wurtzite CdTe, +4.5% shear strain between [11-20] and [1-100] | PET-OMat-S (machine-learned potential) | E(ε) − E(0): 2.727 meV/atom | shear stress τ: 0.522 GPa
tetragonal NiPdSi<sub>2</sub> (P4/mmm) | r²SCAN | volume per atom: 12.4 Å3/atom
tetragonal V<sub>3</sub>S<sub>2</sub> (I4/mmm) | optB86b-vdW | density of states within about 0.2 eV of the Fermi energy: 0.698 states/eV per atom
tetragonal HgCdBe<sub>2</sub>Se<sub>4</sub> (I-4) | WC | enthalpy of formation: -0.58 eV per atom
monoclinic In<sub>3</sub>Na<sub>2</sub>Br<sub>2</sub>Cl<sub>3</sub> (Cm) | r²SCAN | enthalpy of formation: -1.32 eV per atom
TaPtSe3Te (Cm), -3.6% biaxial strain in the (100) plane | SCAN+rVV10 | volume per atom: 22.8 Å3/atom
trigonal Zn<sub>2</sub>Cd<sub>4</sub>STe<sub>5</sub> (P3m1) | TASK | theoretical minimum direct band gap: 1.387 eV
hcp Ru, +2% uniaxial strain along [1-100] | rev-vdW-DF2 (remark: without LO-TO splitting) | highest Γ-point phonon frequency: 260 cm-1
Ca2CdSi (Fm-3m) | vdW-DF-cx | enthalpy of formation: -0.43 eV per atom
cubic InCu<sub>4</sub>Ca (F-43m), -0.75% uniaxial strain along [001] | HSE03 | theoretical band gap: 0.00 eV
ZnSc2SnN4 (I-4) | mBJ | electron effective mass: 0.68 m_e
monoclinic Zn<sub>5</sub>PbS<sub>4</sub>Te<sub>2</sub> (Cm) | PBEsol+D3 | theoretical band gap: 1.42 eV
rhombohedral Zr<sub>2</sub>CAs (R3m) | mBEEF | enthalpy of formation: -1.04 eV per atom
tetragonal Al<sub>5</sub>CuTa<sub>2</sub> (P4/mmm) | EAM (force field) (remark: without LO-TO splitting) | highest Γ-point phonon frequency: 311 cm-1
rhombohedral ZrTeHI (R3m) | SevenNet-0+D3(BJ) (machine-learned potential) | lowest optical phonon frequency at Γ (imaginary shown as negative): 63.37 cm-1
trigonal GeZr<sub>2</sub>S<sub>3</sub>Se<sub>3</sub> (P3m1) | r²SCAN+rVV10 | lowest optical phonon frequency at Γ (imaginary shown as negative): 22.37 cm-1
orthorhombic GaIn<sub>4</sub>P<sub>4</sub>Sb (Imm2), at 1.5 GPa | TASK | theoretical band gap: 1.13 eV
monoclinic SnGe<sub>2</sub>Se<sub>6</sub> (C2/m) | rVV10 | enthalpy of formation: -0.13 eV per atom
monoclinic Sn<sub>3</sub>ScC<sub>3</sub>N (Pm), on the lattice of GaSn3C3N | SevenNet-0 (machine-learned potential) | lowest optical phonon frequency at Γ (imaginary shown as negative): 87.18 cm-1
tetragonal NiRuMo<sub>2</sub> (P4/mmm) | PBEsol | elastic modulus C<sub>13</sub>: 215.3 GPa | elastic modulus C<sub>33</sub>: 435.3 GPa | elastic modulus C<sub>44</sub>: 173.0 GPa | Poisson's ratio (Hill): 0.303 | longitudinal acoustic velocity (polycrystalline average): 6.518 km s⁻¹ | S-wave velocity of the polycrystalline material: 3.468 km s⁻¹
rhombohedral AlLuLa<sub>2</sub>O<sub>6</sub> (R-3) | r²SCAN (remark: doubtful) | direction-averaged hole mass m<sub>h</sub> (harmonic mean): 1.514 m_e
orthorhombic Cd<sub>4</sub>MgSSe<sub>4</sub> (Imm2) | PBEsol | direction-averaged hole mass m<sub>h</sub> (harmonic mean): 0.250 m_e | Voigt–Reuss–Hill shear modulus: 15.73 GPa | Young's modulus (Voigt–Reuss–Hill average): 42.93 GPa | Poisson's ratio (Hill): 0.364 | longitudinal acoustic velocity (polycrystalline average): 3.816 km s⁻¹
monoclinic Fe<sub>3</sub>Y<sub>2</sub>LaSi<sub>6</sub> (C2/m) | r²SCAN | average distance from La to its 20 nearest neighbors: 3.413 Å | average distance from Y to its 20 nearest neighbors: 3.406 Å
monoclinic PbCaS<sub>2</sub> (C2/m) | PBEsol | S-wave velocity of the polycrystalline material: 2.550 km s⁻¹ | Debye temperature from elastic wave velocities: 291.6 K
tetragonal Cd<sub>5</sub>S<sub>3</sub>Te<sub>2</sub> (I-4m2) | MACE-MPA-0 (machine-learned potential) | volume per atom: 30.1 Å3/atom
cubic Sn<sub>2</sub>Pd (Fm-3m), -3% uniaxial strain along [001] | revTPSS | density of states within about 0.2 eV of the Fermi energy: 0.386 states/eV per atom | Fermi velocity averaged over the Fermi surface: 9.460 10⁵ m/s | longitudinal stress in uniaxial tension (+) or compression (−): -1.795 GPa
Si-III, at 1.5 GPa | B3PW91 | volume per atom: 18.0 Å3/atom; vs expt.: Si (Ia-3) at ambient pressure: volume 18.26 Å³/atom (diffraction)
monoclinic BiCaBS<sub>4</sub> (C2/m) | PET-OMAD-S (machine-learned potential) | enthalpy of formation: -0.88 eV per atom
monoclinic YLiBr<sub>4</sub> (C2/m) | PET-MAD-S 1.6+D3(BJ) (machine-learned potential) | incompressibility: 14 GPa
triclinic InTlH<sub>2</sub>S<sub>2</sub> (P-1) | r²SCAN+D3(BJ) | average ε<sub>∞</sub>: 4.907 | mean long-wavelength refractive index: 2.215
monoclinic Mo<sub>6</sub>Ta<sub>4</sub>TiZr (C2/m), at 2.5 GPa | r²SCAN (remark: without LO-TO splitting) | highest Γ-point phonon frequency: 255 cm-1
tetragonal InHg<sub>2</sub>AgSe<sub>4</sub> (I-42m) | r²SCAN+SOC | enthalpy of formation: -0.41 eV per atom